FeO (space group Fm-3m) by LDA -> D(E) averaged from about 0.2 eV below to about 0.2 eV above E_F 0.841 states/eV per atom, average electron speed at the Fermi level 2.859 10⁵ m/s, spin polarization near the Fermi level -58.21 %, maximum site-projected spin moment 3.487 μ_B [experiment: ordered moment = 4.03 μB (for Fe, for the composition Fe₀.₉₉O, at 8 K, by neutron diffraction, on a powder)]
tetragonal CuO (cupric oxide) (space group P4_2/mmc, tetragonal) by PBEsol+D3 -> mean atomic volume 10.6 Å³/atom [experiment: CuO (C2/c): volume = 10.13 Å³/atom (diffraction)]
monoclinic ordered NbAs0.25P0.75 (space group C2, monoclinic), under biaxial strain of -3% in the (001) plane, other dimensions fixed by PET-OMat-S (machine-learned potential) -> elastic strain energy 44.37 meV/atom, direction-averaged in-plane stress σ_ip (positive for tension) -15.40 GPa
Sr2NCl (space group R-3m), -4.5% biaxial strain in the (0001) plane by GGA-PBEsol (remark: without LO-TO splitting) -> highest-frequency Γ mode without LO–TO splitting 437 1/cm